Task: estimate the MACE-MPA-0 (machine-learned potential) result for Rb2SSe3SrZn2 (space group Cm, #8).
Answer: volume 30.0 Å³/atom

Q: What does HSE give for CSSc6Zn2 (space group C2/m, #12)?
A: The volume is 19.2 Å³/atom.

Task: estimate the HSE result for Al3N2P (space group Cmc21, #36).
Answer: volume 12.9 Å³/atom

Task: estimate the MACE-MPA-0 (machine-learned potential) result for Ge8SSeSn4Te10 (space group Cm, #8).
Answer: volume 29.1 Å³/atom

Q: What does r2SCAN+D3(BJ) give for PtSe (platinum selenide) (space group R-3m, #166)?
A: The volume is 19.6 Å³/atom.

Q: What does HSE give for Cu2Mn2Rb2STe3 (space group C2, #5) (remark: not the ground state)?
A: The volume is 28.4 Å³/atom.

Task: estimate the r²SCAN result for BrCsO4 (space group I41/amd, #141).
Answer: volume 20.2 Å³/atom
In the lab, it shows a volume of 20.42 Å³/atom (diffraction).

Task: estimate the MACE-MPA-0 (machine-learned potential) result for Cs2InCrI6 (space group Fm-3m) (remark: not the ground state).
Answer: volume 44.5 Å³/atom

Q: What does r²SCAN give for intermetallic Au3Ga2Al (space group Pmmn, #59)?
A: The volume is 17.3 Å³/atom.

Q: What does r²SCAN give for SrPdGa4 (space group Cmcm)?
A: The volume is 19.6 Å³/atom.

Q: What does PET-OMat-S (machine-learned potential) give for Sc5Sb4Te (space group I4/mmm)?
A: The volume is 25.6 Å³/atom.

Q: What does WC give for HgMg2ZnTe4 (mercury magnesium zinc telluride) (space group Pmm2, #25)?
A: The volume is 33.1 Å³/atom.